Computed values

Crystal  Space group  System  Method  Remark  Result  expt.
rhombohedral ordered In0.5Ga0.5AlO3  R3  neutral In-on-Ga antisite, calculated in a cell of 40 atoms  TPSS  -  calculated widest gap near the Fermi level 2.998 eV; calculated gap between filled and empty levels 2.998 eV  -
cubic Mg16ScAl12  I-43m  Ag on the Mg site (16-fold site), sublattice concentration 1/16  r2SCAN  -  density of states within about 0.4 eV of the Fermi level 0.358 states/eV per atom  -
Ce2TeI2  R-3m  sheet, 1 layer  PBE+D3(BJ)  -  density of states within about 0.2 eV of the Fermi level 2.585 states/eV per atom; spin polarisation near the Fermi level 81.89 %; largest spin moment on one atom 1.050 μB  -
tetragonal ordered PbTe0.5S0.5  P4/mmm  (110) surface, film 12.6 angstroms in thickness  PBE  -  surface energy 0.1 J/m2  -
tetragonal HfH2  -  (100) surface, film 5.2 angstroms in thickness  r2SCAN  doubtful: it includes the strain energy of another functional's geometry  surface energy 2.1 J/m2  -
L21-TiNi2Al  -  neutral Ni vacancy defect, 32 atoms per supercell, pure elements as reference  r2SCAN  -  formation energy 1.3 eV  -
monoclinic La2FeO2S2  C2/m  -  PET-OMat-S (machine-learned potential)  -  bulk modulus 84 GPa  -
rhombohedral SnZnSe2  R3m  2D sheet, 1L  r²SCAN+D3(BJ)  -  calculated smallest direct gap 1.626 eV  -
2H-NbS2  -  2D sheet, 4-layer  vdW-DF-C09  -  work function 6.2 eV  -
Ge4STeSe2  Pm  Al substituting for Ge (site 2 of 4), 1 in 16  LDA  doubtful  net spin moment of the cell 0.108 μB; largest spin moment on one atom 0.009 μB  -
RhNiAl2  P4/mmm  (110) surface, 6.2 Å film  r2SCAN  -  work function 4.8 eV  -
tetragonal ordered KTa0.5Nb0.5O3  P4mm  neutral O vacancy defect (next to 1 Ta), 30 atoms per supercell, pure elements as reference  PBE  -  formation energy 5.6 eV  -
MnP-type NiSi  Pnma  (001) surface, film 8.3 angstroms in thickness  PBEsol  -  surface energy 2.1 J/m2  -
trigonal InGa2AsSb2  P3m1  (11-20) surface, film 8.6 angstroms in thickness  PBE+D4  -  calculated smallest direct gap 0.942 eV  -
monoclinic Hf2Ta3  C2/m  (001) surface, film 8.7 angstroms in thickness  PBE  -  density of states within about 0.2 eV of the Fermi level 1.190 states/eV per atom  -
wurtzite AlN  P63mc  (10-10) surface, 16.3 Å film  PBE  -  ionization potential 5.6 eV  AlN (P63mc): ionisation energy 9.5 eV (air-exposed epitaxial film, unchanged after sputter and anneal, synchrotron ARUPS)
orthorhombic ordered MoSe1.5Te0.5  Pmm2  -  PBE+D3(BJ)  -  shear modulus (Hill average) 39.94 GPa; Young's modulus (Hill average) 95.72 GPa  -
Li2MgTl  Fm-3m  -  PBEsol  -  lattice constant a 6.660 Å; density 5.453 g/cm³; mean distance to the nearest neighbour 2.884 Å; shortest distance between two atoms 2.884 Å  a = 6.803 Å (diffraction)
rhombohedral GaB3Sb3P  R3m  -  MACE-MPA-0 (machine-learned potential)  -  volume 19 Å³/atom  -
cubic ZrNi2  Fd-3m  -  PBEsol  -  lattice constant a 6.872 Å  a = 6.925 Å (MgCu2 type (C15))
TiO2(B)  -  (001) surface, film 19.0 angstroms in thickness  PET-MAD-S 1.6+D3(BJ) (machine-learned potential)  -  surface energy 0.8 J/m2  TiO2 (rutile, P42/mnm): mean surface energy 2.2 J/m² (surface enthalpy)
orthorhombic SrSbBr  Fdd2  (100) surface, film 6.2 angstroms in thickness  PBEsol  doubtful: the cells may differ in a second way, such as a distortion that only some of them made, so their differences needn't come from the stated change  mean distance to the nearest neighbour 2.911 Å; distance between the film's outermost nuclei 4.104 Å; shortest distance between two atoms 2.670 Å  -
cubic CaCd3F8  Pm-3m  -  PBE  -  density 5.311 g/cm³; mean distance to the nearest neighbour 2.376 Å; lattice constant a 5.490 Å; mean distance from Ca to its 8 nearest neighbours 2.376 Å; mean distance from Cd to its 8 nearest neighbours 2.378 Å  -
LaSi2TaO8  I-4m2  neutral La vacancy, 48-atom cell, from the pure elements  optB88-vdW  doubtful: it includes the strain energy of another functional's geometry  formation energy 14.4 eV  -
triclinic ordered HfSn0.5Si0.5O4  P-1  -  PBE  doubtful: it includes the strain energy of another functional's geometry  energy of mixing from HfSiO4 and HfSnO4 in the P21/c structure 26.26 meV/atom  -
hexagonal MoN  P6_3/mmc  Bi on the Mo site (site 2 of 2), sublattice concentration 1/16  RPBE  doubtful: it includes the strain energy of another functional's geometry  substitution energy 5.6 eV  -
Ca2PdCd  -  (010)-oriented film, roughly 8 angstroms thick, using the ordered phase's crystallographic axes  PBEsol  -  work function 2.8 eV  -
wurtzite MgTe  -  (11-20) surface, film 6.9 angstroms in thickness  r2SCAN  -  electron affinity 2.8 eV  -
chalcopyrite ZnGeP2  -  (110) surface, film 7.8 angstroms in thickness  HSE03  -  ionization potential 5.7 eV  -
FeB-type TiSi  Pnma  (100) surface, 9.8 Å film  PBE  -  mean distance to the nearest neighbour 2.462 Å; distance between the film's outermost nuclei 8.148 Å; shortest distance between two atoms 2.383 Å  -
Pt2GeSi  P21/m  (010) surface, 3.6 Å film  MACE-MPA-0 (machine-learned potential)  -  surface energy 0.9 J/m2  -
rhombohedral GaS  R3m  2D sheet, 3-layer  r²SCAN+D3(BJ)  -  ionization potential 6.0 eV  GaS (P63/mmc): ionisation energy 6.5 eV